DFT results

Calculations on Al3Cu2Ta in P4/mmm, no. 123 with WC yield a density of states within about 0.2 eV of the Fermi level of 0.372 states/eV per atom.

Calculations on M'-TaYO4 in P2/c, no. 13 with GLLB-SC yield a theoretical band gap of 6.75 eV. In the lab, it shows an optical gap of 5.1 eV (at an unstated temperature, from absorption and luminescence, on a powder).

With r2SCAN, we obtain for W2C in I4/mcm, no. 140 a lowest optical phonon at the zone centre (negative if imaginary) of 65.87 cm⁻¹.

With r2SCAN+SOC, we obtain for Bi3AsS2Se4 in Cm (remark: doubtful: the gap is so narrow that the bands may be inverted) a hole mass (harmonic mean over directions) of 0.304 m_e.

Calculations on Ca2Mg2SeS3 in Amm2 with r2SCAN yield a formation energy of -1.94 eV per atom.

With SevenNet-0 (machine-learned potential), we obtain for Ba2H3Cl in P-3m1, no. 164 an elastic constant C44 of 27.34 GPa, a Poisson's ratio (Hill average) of 0.304, a longitudinal speed of sound in a polycrystal of 4.097 km/s, a transverse speed of sound in a polycrystal of 2.175 km/s and an elastic Debye temperature of 262.0 K.

With r2SCAN, we obtain for MgCa2Te2S in Immm, no. 71 a lowest optical phonon at the zone centre (negative if imaginary) of -162.4 cm⁻¹, a mean electronic relative permittivity of 5.762 and a long-wavelength refractive index (mean over directions) of 2.400.

Calculations on InGa2Al2P5 in I-4m2 with GFN1-xTB (tight binding) yield a bulk modulus of 71 GPa.

Calculations on Ba2TiS2Te2 in I4/mmm with r2SCAN yield a volume of 29.7 Å³ per atom.

With HSE06, we obtain for ordered Hf0.5Zr0.5Li in P4mm, no. 99 a density of states within about 0.2 eV of the Fermi level of 0.436 states/eV per atom, a mean Fermi velocity of 3.432 10⁵ m/s, a shear modulus (Hill average) of 23.67 GPa, a Young's modulus (Hill average) of 58.12 GPa, an elastic constant C11 of 118.1 GPa and an elastic constant C12 of 12.02 GPa.

Calculations on CaZnSi in C2/m with WC yield a volume of 19.0 Å³ per atom.

Calculations on Ag6Mg2B in Fm-3m, no. 225 with PBEsol (remark: without LO-TO splitting) yield a highest zone-center phonon frequency of 510 cm⁻¹.

Calculations on Pb2Ru in I4/mcm, no. 140 (P = 3 GPa) with r2SCAN (remark: without LO-TO splitting) yield a highest zone-center phonon frequency of 186 cm⁻¹.

Calculations on Ga2CuLiSeS3 in P1, no. 1 with HSEsol yield a bulk modulus of 65 GPa.

With HSE06, we obtain for double perovskite NbScBa2O6 a theoretical smallest direct gap of 4.196 eV.

Calculations on AuZnCa2N in P4/mmm, no. 123 with r2SCAN+rVV10 yield a density of states within about 0.2 eV of the Fermi level of 0.494 states/eV per atom.

Calculations on Nb2WZrN4 in P3m1, no. 156 with PBEsol yield a volume of 10.6 Å³ per atom.

Calculations on Hg2Zn3S4Se in I-4m2 with PBEsol yield a lattice thermal conductivity across the c axis at 300 K of 1.454 W/(m K).

With LDA, we obtain for TiGe2O6 in P-31m, no. 162 (remark: without LO-TO splitting) a highest zone-center phonon frequency of 763 cm⁻¹.

With HSE06, we obtain for Si3C in P3m1, no. 156 (P = 9 GPa) a theoretical band gap of 0.00 eV.

Calculations on ZrGeSb in P4/nmm, no. 129 (ε_[001] = +2%, uniaxial) with HSE06 yield a lowest optical phonon at the zone centre (negative if imaginary) of 98.31 cm⁻¹.

Calculations on HgMnSeTe in Cm, no. 8 with PBEsol yield a formation energy of -0.11 eV per atom.

With EAM (force field), we obtain for ordered Mo0.5W1.5Ta in P-3m1, no. 164 a shear modulus (Hill average) of 115.7 GPa, a Young's modulus (Hill average) of 301.5 GPa, an elastic constant C11 of 415.1 GPa, an elastic constant C12 of 178.1 GPa, an elastic constant C13 of 171.7 GPa and an elastic constant C33 of 422.8 GPa.

With rev-vdW-DF2, we obtain for AuAs in P4/nmm, no. 129 (cell parameters taken from InAs) (remark: without LO-TO splitting) a highest zone-center phonon frequency of 158 cm⁻¹.

Calculations on Cd5PbTe3S3 in P1, no. 1 with SOGGA yield a hole mass (harmonic mean over directions) of 0.788 m_e and an energy of mixing from PbCd5S6 and PbCd5Te6 in the R3 structure of -8.915 meV/atom.

With r2SCAN50, we obtain for SiC in Pnnm (at 6 GPa) a theoretical smallest direct gap of 5.355 eV. Measurements on SiC (3C, F-43m) at ambient pressure find a smallest direct gap of 6.0 eV (298 K).

Calculations on Ni10PdMn in C2/m, no. 12 with PBEsol+SOC yield a net magnetic moment of 0.82 μB per atom.

With AFQMC, we obtain for AlSb a volume of 28.9 Å³ per atom. Measurements on AlSb (F-43m) find a volume of 28.86 Å³/atom (diffraction).

With LDA, we obtain for Al2Si2O7 in C2/m (remark: doubtful) a hole mass (harmonic mean over directions) of 2.301 m_e.

With WC, we obtain for CaZnF4 in I41/a a volume of 12.2 Å³ per atom. Measurements on it find a volume of 13.00 Å³/atom (diffraction).

Calculations on ZrSnGe2O7 in C2, no. 5 with PBEsol yield a theoretical smallest direct gap of 2.911 eV.

With r2SCAN, we obtain for Zn3CdMg2Te6 in P3m1, no. 156 (biaxially strained by +2.4% in the (0001) plane, cell otherwise fixed) a mean distance to the nearest neighbour of 2.739 Å, a shortest distance from Mg to its first shell of neighbours of 2.803 Å and a longest distance from Mg to its first shell of neighbours of 2.822 Å.